Simulation summary

With r2SCAN meta-GGA, we obtain for Mg<sub>2</sub>RhSi<sub>2</sub> (space group P4/mbm, #127) a volume of 16.1 Å³/atom.

Calculations on B<sub>6</sub>ReY<sub>2</sub> (space group Pbam, #55) with r2SCAN meta-GGA yield a volume of 10.8 Å³/atom. When it is measured, the volume is 10.81 Å³/atom (diffraction).

With r2SCAN+rVV10, we obtain for AlTe<sub>2</sub> (space group C2/m, #12) a volume of 30.5 Å³/atom.

Calculations on GaLa<sub>6</sub>Si<sub>2</sub> (space group Immm, #71) with r2SCAN meta-GGA yield a volume of 30.3 Å³/atom.